Compound	Symmetry	Case	Theory	Remark	Result	experimental value
CH2N4	P1	-	r2SCAN+D3(BJ)	doubtful	harmonic average of the effective mass of holes over crystal directions 2.363 m_e	-
monoclinic La1 Na2 S4 Y1	P2/m, monoclinic	-	DFT-r2SCAN	doubtful	harmonic average of the effective mass of holes over crystal directions 1.354 m_e	-
tetragonal Ag1 In2 Li1 Se4	I-4, tetragonal	+2% biaxial strain in the (100) plane	DFT-PBEsol	-	harmonic average of the effective mass of holes over crystal directions 0.249 m_e; ΔE vs. the undeformed cell 2.474 meV atom⁻¹; half-trace of the in-plane stress tensor (compression negative) 0.740 GPa	-
NaHSe	P21/m	+2.25% shear strain between [001] and [010]	DFT-PBEsol	doubtful	harmonic average of the effective mass of holes over crystal directions 0.561 m_e	-
rhombohedral Cs3 F4 Tl1	R3m, rhombohedral	-	EV93	-	harmonic average of the effective mass of holes over crystal directions 1.318 m_e	-
Hg2Cd3Te5	R3m	-	DFT-r2SCAN	doubtful: the gap is so narrow that the bands may be inverted	harmonic average of the effective mass of holes over crystal directions 0.077 m_e	-
InGaAl2O6	Cm	-	r2SCAN+D3(BJ)	-	harmonic average of the effective mass of holes over crystal directions 1.102 m_e	-
orthorhombic Al2 As3 In1	Imm2, orthorhombic	-1% uniaxial strain along [001]	DFT-r2SCAN	-	harmonic average of the effective mass of holes over crystal directions 0.247 m_e; ΔE vs. the undeformed cell 0.530 meV atom⁻¹; axial stress under uniaxial loading (tensile positive) -0.689 GPa	-
orthorhombic Cl2 F3 I1 Si1	Cmce, orthorhombic	at 0.5 GPa	rVV10	-	harmonic average of the effective mass of holes over crystal directions 1.247 m_e	-
tetragonal As2 Ba2 Mg2 O1	I4/mmm, tetragonal	-	DFT-r2SCAN	-	harmonic average of the effective mass of holes over crystal directions 0.519 m_e	-
α-tetrathiafulvalene (C6H4S4)	P21/c, monoclinic	-	r2SCAN+D3(BJ)	-	harmonic average of the effective mass of holes over crystal directions 2.045 m_e	-
W3MoO12	I4mm	at 9 GPa	MS2	doubtful	harmonic average of the effective mass of holes over crystal directions 1.580 m_e	-
β-Ga2Se3	-	+1% uniaxial strain along [001]	DFT-r2SCAN	-	harmonic average of the effective mass of holes over crystal directions 0.412 m_e; ΔE vs. the undeformed cell 0.509 meV atom⁻¹; axial stress under uniaxial loading (tensile positive) 0.726 GPa	-
orthorhombic ordered Cs1.5Rb0.5Se	Ibam, orthorhombic	-	DFT (LDA)	doubtful	harmonic average of the effective mass of holes over crystal directions 2.550 m_e	-
orthorhombic Al1 Ba1 O4 Y1	Imma, orthorhombic	on the lattice of BaScAlO4	DFT-PBEsol	-	harmonic average of the effective mass of holes over crystal directions 1.153 m_e	-
orthorhombic Ni1 O3 Se1	Pnma, orthorhombic	-4.5% biaxial strain in the (001) plane	DFT-PBEsol	not the ground state	harmonic average of the effective mass of holes over crystal directions 1.618 m_e; maximum local spin moment 1.566 μ_B; ΔE vs. the undeformed cell 26.45 meV atom⁻¹; half-trace of the in-plane stress tensor (compression negative) -9.500 GPa	unstrained Ni1 O3 Se1 (Pnma): ordered moment 2.11 μB (for Ni, 2.3 K, neutron powder diffraction)
rhombohedral ordered Cd0.4Zn0.6S0.6Se0.4	R3m, rhombohedral	-	DFT-r2SCAN	-	harmonic average of the effective mass of holes over crystal directions 0.385 m_e	-
C10H12O8	P-1	at 4.5 GPa	MGGAC	-	harmonic average of the effective mass of holes over crystal directions 3.531 m_e	-
orthorhombic ordered Sr0.5Ca0.5PdO3	Amm2, orthorhombic	-1.6% uniaxial strain along [010]	DFT-r2SCAN	-	harmonic average of the effective mass of holes over crystal directions 2.151 m_e; ΔE vs. the undeformed cell 2.841 meV atom⁻¹; axial stress under uniaxial loading (tensile positive) -4.563 GPa	-
tetragonal Mg1 Na2 Se4 Sn1	I-4, tetragonal	-	PBEsol+SOC	-	harmonic average of the effective mass of holes over crystal directions 0.520 m_e	-
rhombohedral ordered MgMnS1.5Te0.5	R3m, rhombohedral	-	DFT-r2SCAN	-	harmonic average of the effective mass of holes over crystal directions 0.467 m_e; maximum local spin moment 4.470 μ_B	-
orthorhombic Ga1 Hg2 Rb1 Te4	I222, orthorhombic	on the lattice of RbHg2InTe4	DFT (LDA)	doubtful	harmonic average of the effective mass of holes over crystal directions 0.665 m_e	-
ordered SnSe0.5Te0.5	-	nanosheet	DFT-PBEsol	-	harmonic average of the effective mass of holes over crystal directions 0.086 m_e	-
triclinic C12H14N4O6Zn	P-1, triclinic	at 2 GPa	DFT (LDA)	doubtful	harmonic average of the effective mass of holes over crystal directions 2.411 m_e	-
B6As5Sb	Pm	-3% biaxial strain in the (100) plane	DFT-PBEsol	-	harmonic average of the effective mass of holes over crystal directions 0.237 m_e; ΔE vs. the undeformed cell 28.46 meV atom⁻¹; half-trace of the in-plane stress tensor (compression negative) -11.07 GPa	-
ScGa2N3	Amm2	on the lattice of ScAl2N3	HLE16	-	harmonic average of the effective mass of holes over crystal directions 0.436 m_e	-
C7H8O2Te	P-1	at 1 GPa	HSE06+D3(BJ)	doubtful	harmonic average of the effective mass of holes over crystal directions 1.586 m_e	-
tetragonal ordered Mg0.2Zn0.8S0.6Se0.4	I-4m2, tetragonal	-	DFT-r2SCAN	-	harmonic average of the effective mass of holes over crystal directions 0.416 m_e	-
C3NH5Cl	-	nanosheet	DFT-r2SCAN	doubtful: two programs disagree under PBEsol	harmonic average of the effective mass of holes over crystal directions 3.021 m_e	-
monoclinic O3 S1	P21/c, monoclinic	-1% uniaxial strain along [001]	r2SCAN+D3(BJ)	-	harmonic average of the effective mass of holes over crystal directions 3.308 m_e; ΔE vs. the undeformed cell 0.321 meV atom⁻¹; axial stress under uniaxial loading (tensile positive) -0.259 GPa	-
orthorhombic Li3 P1 Se4	Pmn21, orthorhombic	-1.6% biaxial strain in the (010) plane	rMS-RPBEl	doubtful	harmonic average of the effective mass of holes over crystal directions 1.361 m_e	-
trigonal ordered Al0.75Ga0.25SF	P3m1, trigonal	-	r2SCAN+rVV10	-	harmonic average of the effective mass of holes over crystal directions 2.021 m_e	-